Calculated properties

With DFT (r2SCAN), we obtain for monoclinic CaSrBa$_2$Te$_4$ [No. 10] a volume per atom of 39.5 Å^3/atom. Calculations on cubic FeMnTa$_2$ [No. 225] with DFT (r2SCAN) yield a volume per atom of 14.2 Å^3/atom. With PET-OMat-S (machine-learned potential), we obtain for orthorhombic Al$_2$RhW [No. 65] (remark: doubtful: it relaxed to a cell whose proportions differ from the given one's by over 8%) a volume per atom of 14.5 Å^3/atom. Calculations on monoclinic InZr$_4$Ti [No. 10] with DFT (r2SCAN) yield a volume per atom of 21.8 Å^3/atom. With PET-OMat-S (machine-learned potential), we obtain for orthorhombic V$_2$Co$_4$Si$_3$Ge [No. 38] a volume per atom of 12.8 Å^3/atom. Calculations on orthorhombic Pb$_3$SnTi$_{12}$ [No. 44] with DFT-PBEsol yield a volume per atom of 17.8 Å^3/atom. When InNbO4 (P2/c) is measured, the volume is 11.96 Å³/atom (diffraction). With OFR2, we obtain for InNbO4 [P2/c] a volume per atom of 12.1 Å^3/atom. With DFT-PBEsol, we obtain for hexagonal Ag$_3$Cu$_3$La$_2$Sr [No. 189] a volume per atom of 22.3 Å^3/atom. In the lab, ZrO2 (P21/c) shows a volume of 11.70 Å³/atom (diffraction). With hybrid DFT (HSE06), we obtain for monoclinic ZrO$_2$ [No. 14] a volume per atom of 11.7 Å^3/atom. Calculations on rhombohedral CuBaF$_6$ [No. 166] with DFT-PBEsol yield a volume per atom of 13.6 Å^3/atom. With DFT (r2SCAN), we obtain for tetragonal PbSrO$_2$ [No. 123] a volume per atom of 17.4 Å^3/atom. With r²SCAN+D3(BJ)-ATM, we obtain for tetragonal Li$_4$OBr$_2$ [No. 139] a volume per atom of 14.6 Å^3/atom. With DFT (r2SCAN), we obtain for orthorhombic BiIn$_3$Ni$_2$ [No. 42] a volume per atom of 19.2 Å^3/atom. Calculations on monoclinic Ag$_4$AuPd [No. 12] with DFT-PBEsol yield a volume per atom of 16.3 Å^3/atom. When KBr (Fm-3m) is measured, the volume is 35.69 Å³/atom (diffraction). Calculations on KBr [R3m] with PET-OMAD-S+D3(BJ) (machine-learned potential) yield a volume per atom of 33.0 Å^3/atom. Calculations on orthorhombic HfPdCo$_5$Ge$_4$ [No. 38] with DFT-PBEsol yield a volume per atom of 13.0 Å^3/atom. Calculations on tetragonal SnReW [No. 139] with DFT (r2SCAN) yield a volume per atom of 18.2 Å^3/atom. With PET-OMAD-S (machine-learned potential), we obtain for orthorhombic CuPd$_2$Ca$_2$ [No. 71] a volume per atom of 20.0 Å^3/atom. Calculations on tetragonal CuCaO$_2$ [No. 123] with DFT-PBEsol yield a volume per atom of 11.5 Å^3/atom. With DFT-PBEsol, we obtain for cubic Co$_{12}$Nb$_3$Ta [No. 229] a volume per atom of 11.5 Å^3/atom. Calculations on monoclinic Zr$_2$Nb$_2$B$_3$ [No. 12] with DFT (r2SCAN) yield a volume per atom of 15.0 Å^3/atom. With DFT (r2SCAN), we obtain for orthorhombic La$_2$Mg [No. 63] a volume per atom of 33.9 Å^3/atom. Calculations on ScAlN2 [P-4m2] with hybrid DFT (HSE06) yield a volume per atom of 12.3 Å^3/atom. With hybrid DFT (HSE06), we obtain for GaBP2 [P3m1] a volume per atom of 15.7 Å^3/atom. With DFT-PBEsol, we obtain for monoclinic InLaCa$_2$Se$_2$S$_2$ [No. 10] a volume per atom of 25.9 Å^3/atom. Measurements on Pt3Nb (P21/m) find a volume of 15.35 Å³/atom (diffraction). Calculations on orthorhombic Pt$_3$Nb [No. 59] with DFT (r2SCAN) yield a volume per atom of 15.6 Å^3/atom. With DFT-PBEsol, we obtain for monoclinic Sn$_2$PbK$_2$Se$_4$ [No. 12] a volume per atom of 30.2 Å^3/atom. With SevenNet-0 (machine-learned potential), we obtain for monoclinic SrSbS$_2$I [No. 11] a volume per atom of 35.2 Å^3/atom. Calculations on Pb4STe3 [P4/mmm] with hybrid DFT (HSE06) yield a volume per atom of 32.7 Å^3/atom. With DFT-PBEsol, we obtain for triclinic InPbCsBrCl$_5$ [No. 1] a volume per atom of 36.5 Å^3/atom. When SnEuF7 (P21) is measured, the volume is 15.08 Å³/atom (293 K, diffraction). Calculations on monoclinic SnEuF$_7$ [No. 4] with DFT (r2SCAN) yield a volume per atom of 15.6 Å^3/atom. With DFT-PBEsol, we obtain for ThCr2Si2-type TbFe2Ge2 [I4/mmm] a volume per atom of 15.4 Å^3/atom.